Computed values

1. LaV2Al20 (Fd-3m): MS2 longitudinal acoustic velocity (v_L) 7.30 km/s, transverse elastic wave velocity 4.33 km/s, θ_D 560 K; vs observed: Debye temperature 430 K (CeCr2Al20-type cubic, powder, calorimetric, heat capacity)
2. antifluorite magnesium plumbide: AM05 longitudinal acoustic velocity (v_L) 3.66 km/s, transverse elastic wave velocity 2.17 km/s, θ_D 238 K; vs observed: Debye temperature 274 K
3. PtTe (R-3m): AM05 longitudinal acoustic velocity (v_L) 2.83 km/s, transverse elastic wave velocity 1.48 km/s, θ_D 170 K
4. gallium arsenide: r²SCAN+rVV10 longitudinal acoustic velocity (v_L) 5.10 km/s, transverse elastic wave velocity 2.99 km/s, θ_D 348 K; vs observed: longitudinal speed of sound 5150 m/s, transverse speed of sound 3.35 km/s (300 K), Debye temperature 345 K (cubic, 300 K)
5. C15 HfZn2 (Fd-3m): revPBE+D3 longitudinal acoustic velocity (v_L) 4.51 km/s, transverse elastic wave velocity 2.59 km/s, θ_D 342 K; vs observed: Debye temperature 289 K (cubic Laves, MgCu2 type, calorimetric, low-temperature heat capacity)
6. thiospinel CuV2S4: revPBE+D3 longitudinal acoustic velocity (v_L) 5.84 km/s, transverse elastic wave velocity 2.74 km/s, θ_D 364 K
7. galena (lead sulfide): r²SCAN+D3 longitudinal acoustic velocity (v_L) 3.72 km/s, transverse elastic wave velocity 2.10 km/s, θ_D 225 K; vs observed: longitudinal speed of sound 3460 m/s, or 3.46 km/s (NaCl type), transverse speed of sound 1900 m/s (300 K, ultrasonic pulse-echo), Debye temperature 228 K
8. skutterudite iridium triantimonide: revPBE+D3 longitudinal acoustic velocity (v_L) 4.59 km/s, transverse elastic wave velocity 2.62 km/s, θ_D 297 K; vs observed: longitudinal speed of sound 4675 m/s (skutterudite, 298 K, ultrasonic), transverse speed of sound 2717 m/s (skutterudite, 298 K, ultrasonic), Debye temperature 303 K (skutterudite)